crystal & space group & case & experiment & theory & remark & result \\
\hline
BN & R3m & - & BN (hexagonal, AA' stacking, P63/mmc): highest zone-centre phonon 1366 cm⁻¹ (Raman spectroscopy) & GGA-PBEsol & without LO-TO splitting & top optical phonon 1254 cm-1 \\
Rb2SrMgSb2 & P-4m2 & - & - & r²SCAN & - & density 3.651 g/cm³; mean distance to the nearest neighbour 3.370 Å; lattice constant a 5.260 Å; lattice constant c 8.654 Å; mean distance from the Sr site to its 4 nearest neighbours 3.163 Å \\
RhGeO4 & Cmmm & +2% uniaxial strain along [010] & - & DFT-LDA & without LO-TO splitting & top optical phonon 779 cm-1 \\
Ga$_{4}$MgO$_{7}$ & C2/c & - & - & r²SCAN+D3(BJ)-ATM & - & mean electron mass 0.33 m_e \\
Sc4YN5 & Immm & - & - & GGA-PBEsol & - & energy of formation -2.0 eV/atom \\
PtOsCaSi$_{2}$ & I$\bar{4}$m2 & - & - & MS1 & - & energy of formation -0.7 eV/atom \\
WAl & Fd-3m & - & - & HSE & - & volume 15 Å³/atom \\
InYO$_{3}$ & Pnma & (001)-plane biaxial strain: -1.5% & - & r²SCAN & - & energy relative to the unstrained cell 5.160 meV/atom; mean in-plane stress, positive in tension -4.336 GPa \\